Within r2SCAN meta-GGA, Heusler FeCo2Ge in Fm-3m (-1% biaxial strain in the (001) plane) is found to have a magnetization M of 1.50 μ_B/atom. In experiments on unstrained FeCo2Ge (full-Heusler, Fm-3m), the saturation moment per atom is 1.385 μB.

MnPdNi4 in F-43m (spins up-up-down-down) was studied in HSE06 hybrid DFT, where its magnetization M equals 0.00 μ_B/atom.

Co3AgNi4 in P4/mmm was studied in r2SCAN meta-GGA, where its magnetization M equals 1.05 μ_B/atom.

Within DFT (PBEsol), hexagonal TiCoGe in P-62m, hexagonal (under 2.5 GPa pressure) is found to have a magnetization M of 0.04 μ_B/atom.

Within DFT (PBEsol), orthorhombic Ba2MnS3 in Pnma, orthorhombic (remark: not the ground state) is found to have a magnetization M of 0.83 μ_B/atom.

Within DFT (PBEsol), hexagonal FeCo5Ge3 in P63/mcm, hexagonal is found to have a magnetization M of 0.50 μ_B/atom.

orthorhombic Cu2MnSnS4 (copper manganese tin sulfide) in Aem2, orthorhombic (fixed Cu2HgSnS4 cell) was studied in DFT (PBEsol), where its magnetization M equals 0.53 μ_B/atom. Experiment gives unstrained Cu2MnSnS4 (I-42m) a saturation moment per atom of 0.5875 μB (in a saturating field, 1.4 K, vibrating-sample magnetometry).

Within r²SCAN+rVV10, tetragonal Ni5LiP in P4/mmm, tetragonal (+1.5% strain applied along the [110] axis) is found to have a magnetization M of 0.17 μ_B/atom.

tetragonal MnRu4Pb3 in I4/mmm, tetragonal ((001) in-plane biaxial strain of -0.8%) was studied in DFT (PBEsol), where its magnetization M equals 0.00 μ_B/atom.

Within LDA+U, monoclinic H4MnO2Cl2 in C2/m, monoclinic (-3% strain applied along the [001] axis) (remark: not the ground state) is found to have a magnetization M of 0.56 μ_B/atom.

hexagonal FeSi (iron monosilicide) in P63/mmc, hexagonal (initialized in the NiAs-type phase) was studied in HSE06 hybrid DFT (remark: doubtful), where its magnetization M equals 1.01 μ_B/atom. Measurements on FeSi (phase not stated) find a saturation moment per atom of 0.1 μB (5 K, disordered alloy, per Fe atom, magnetisation measurements).

orthorhombic IrF4 (iridium tetrafluoride) in Fdd2, orthorhombic was studied in optPBE-vdW, where its magnetization M equals 0.20 μ_B/atom.

Within r2SCAN meta-GGA, orthorhombic Mo3Pt3Co2 in Pmm2, orthorhombic is found to have a magnetization M of 0.44 μ_B/atom.

CoPt5Cu4 in P4/mmm was studied in LDA (VWN), where its magnetization M equals 0.27 μ_B/atom.

tetragonal Co3NiCu2 in P4mm, tetragonal (under biaxial strain of +1% in the (001) plane, other dimensions fixed) was studied in DFT-LDA, where its magnetization M equals 0.88 μ_B/atom.

Within WC, cubic Pt7Co in Fm-3m, cubic (remark: doubtful) is found to have a magnetization M of 0.45 μ_B/atom.

ZrCo2Al in Fm-3m was studied in r2SCAN meta-GGA, where its magnetization M equals 0.25 μ_B/atom. When it is measured, the saturation moment per atom is 0.1975 μB.

Within DFT (PBEsol), trigonal TlCdCrF6 in P312, trigonal is found to have a magnetization M of 0.33 μ_B/atom.

orthorhombic Cr3Pt13 in Amm2, orthorhombic was studied in r2SCAN meta-GGA (remark: not the ground state), where its magnetization M equals 0.54 μ_B/atom.

Within PBEsol+SOC, tetragonal ScCrFe2C in P4/mmm, tetragonal is found to have a magnetization M of 0.46 μ_B/atom.

Within r2SCAN meta-GGA, tetragonal UCoP2 in P4/nmm, tetragonal (uniaxial strain ∥ [001]: +3%, transverse dimensions constant) is found to have a magnetization M of 0.66 μ_B/atom.

FePd3 in Pmmn (spins up-down-up-down) was studied in LDA (VWN), where its magnetization M equals 0.00 μ_B/atom. As measured, FePd3 (Cu3Au type, Pm-3m) has a saturation moment per atom of 1.09 μB (0 K, ordered state).

Within DFT-LDA, monoclinic CoPt2Ni8 in C2/m, monoclinic ((010) in-plane biaxial strain of +1%) is found to have a magnetization M of 0.64 μ_B/atom.

Within HSE06 hybrid DFT, rhombohedral CaSb2RuO6 in R3, rhombohedral (uniaxial strain ∥ [0001]: -4.5%, transverse dimensions constant) is found to have a magnetization M of 0.20 μ_B/atom.